How well do first-principles methods describe C24H16N2 (P21/c)?

Volume
- calculated, r²SCAN+rVV10: 9.08 Å³/atom
- calculated, SevenNet-l3i5+D3(BJ) (machine-learned potential): 8.988 Å³/atom
- calculated, r²SCAN+D3(BJ): 9.117 Å³/atom
- expt.: 9.37 Å³/atom (113 K, diffraction)